When NbW3C2N2 (Pmm2) (biaxially strained by -2% in the (001) plane) is calculated with PET-OMat-S (machine-learned potential), the volume is 10 A^3/atom.
We ran PBE on HfMoCN (R3m) and found that its volume is 11 A^3/atom.
Experiment gives unstrained TiRu (Pm-3m) a volume of 14.42 Å³/atom (diffraction). When B2 TiRu (Pm-3m) (+1.6% biaxial strain in the (110) plane) is calculated with SevenNet-l3i5 (machine-learned potential), the volume is 15 A^3/atom.
When unstrained Sr3Co2O5Cl2 (I4/mmm) is measured, the volume is 15.06 Å³/atom (diffraction). When Sr3Co2O5Cl2 (I4/mmm) (+1% biaxial strain in the (001) plane) is calculated with PBEsol, the volume is 15 A^3/atom.
When ScAlN2 (P4/mmm) (biaxially strained by +2% in the (001) plane) is calculated with WC, the volume is 10 A^3/atom.
When HfTiVTe6 (P3m1) is calculated with PBE+D3(BJ), the volume is 26 A^3/atom.
When TaNbC2 (R-3m) (uniaxial strain ∥ [11-20]: +2%) is calculated with PET-OMat-S (machine-learned potential), the volume is 11 A^3/atom.
We ran PET-MAD-S 1.6 (machine-learned potential) on Sr2HfTiO6 (Fm-3m) (biaxially strained by +0.8% in the (001) plane) and found that its volume is 13 A^3/atom.